Compound & Space group & System & Theory & Remark & Result & experiment \\
\hline
ordered Cd0.75Zn0.25S0.5Se0.5 & Pm, #6 & +1.5% [010] uniaxial strain & GGA-PBE & - & volume 26.4 Å³ per atom & - \\
orthorhombic lanthanum chromite & - & - & GGA-PBE & not the ground state & volume 12.0 Å³ per atom & volume = 11.68 Å³/atom (11 K, diffraction) \\
Hf4Sn3 & P6/mmm, #191 & - & GGA-PBEsol & - & calculated band gap 0.00 eV & - \\
cobalt aluminide & R-3m, #166 & - & WC & - & net moment 0.33 μB per atom & - \\
Hf3SnS8 & - & sheet & GGA-PBE & - & mean distance to the nearest neighbour 2.567 Å; height between the outermost atoms 2.925 Å; lattice constant a 7.349 Å; mean distance from the Hf site to its 6 nearest neighbours 2.565 Å & - \\
Ni2PClBr2 & - & two-dimensional crystal, +3% in-plane uniaxial strain perpendicular to the shortest lattice vector, other dimensions fixed & RPBE & - & net moment 0.18 μB per atom & - \\
SrAl4 & I4/mmm & +3% uniaxial strain along [001] & GGA-PBE & without LO-TO splitting & top optical phonon 334 cm⁻¹ & - \\
TlCu7O4 & P2/m, #10 & - & r2SCAN meta-GGA & - & density 6.823 g/cm³; mean distance to the nearest neighbour 1.907 Å; lattice constant a 4.322 Å; lattice constant b 5.935 Å; lattice constant c 6.886 Å; β of the conventional cell 100.7 ° & - \\
TaNb2P3 & I4/mmm, #139 & P = 8 GPa & GGA-PBE & - & density of states within about 0.2 eV of the Fermi level 0.705 states/eV per atom & - \\
ordered Mg0.5Zn0.5Se & R3m, #160 & - & GGA-PBEsol & - & elastic constant C13 35.57 GPa; elastic constant C33 98.14 GPa; elastic constant C44 15.36 GPa; Poisson's ratio (Hill average) 0.340; longitudinal speed of sound in a polycrystal 4.387 km/s; transverse speed of sound in a polycrystal 2.159 km/s & - \\
K2AgGaH6 & Fm-3m, #225 & P = 9 GPa & PBE+D3(BJ) & - & calculated band gap 0.00 eV & - \\
MnZnTe2 & Cm, #8 & (010) biaxial strain, ε = +0.75% & rev-vdW-DF2+U & - & net moment 0.00 μB per atom & - \\
cubic Laves phase LuAl2 & Fd-3m, #227 & - & GGA-PBEsol & - & lowest optical phonon at the zone centre (negative if imaginary) 110.8 cm⁻¹ & - \\
nickel iodide & C2/m, #12 & -2.4% [100] uniaxial strain & r2SCANh & - & largest spin moment on one atom 1.527 μB & unstrained NiI2 (C2/m): ordered moment = 1.6 μB (for Ni, 4.2 K) \\
LiNiP3O9 & R3 & - & optB86b-vdW+U & - & largest spin moment on one atom 1.808 μB & - \\
Ni3Zn3CrO8 & C2/m & - & r2SCAN meta-GGA & - & net moment 0.02 μB per atom & - \\
hexagonal cadmium telluride & P63mc, #186 & - & PBE+D3 & - & lowest optical phonon at the zone centre (negative if imaginary) 23.05 cm⁻¹ & - \\
cubic perovskite cesium cadmium fluoride & - & +2.4% [001] uniaxial strain & CHGNet 0.3.0+D3(BJ) (machine-learned potential) & - & volume 18.7 Å³ per atom & - \\
Na3AgH4O4 & Cm, #8 & -2.25% [010] uniaxial strain & HSE06@PBE & - & calculated smallest direct gap 2.963 eV & - \\
CuBiSCl2 & Cmcm & +1% uniaxial strain along [100] & PBE+D3(BJ) & doubtful & hole mass (harmonic mean over directions) 1.145 m_e & - \\
ordered Si0.5Ge0.5 & Imm2, #44 & (001) biaxial strain, ε = -0.5% & GGA-PBEsol & - & lattice constant a 3.897 Å; lattice constant b 6.739 Å; lattice constant c 6.806 Å; density 3.743 g/cm³; mean distance to the nearest neighbour 2.371 Å; shortest distance from Si to its first shell of neighbours 2.362 Å & - \\
PbVO4 & I41/amd, #141 & - & HSE06 hybrid DFT & - & calculated band gap 0.00 eV & - \\
ZrAu4 & Pnma & - & MACE-MPA-0 (machine-learned potential) & - & volume 18.5 Å³ per atom & - \\
sodium niobate & Pm-3m, #221 & - & r2SCAN meta-GGA & - & energy of formation -2.71 eV per atom & NaNbO3 (orthorhombic perovskite, Pbcm): formation enthalpy = -1299 kJ/mol (powder, 298 K, oxide melt solution calorimetry with thermochemical cycle) \\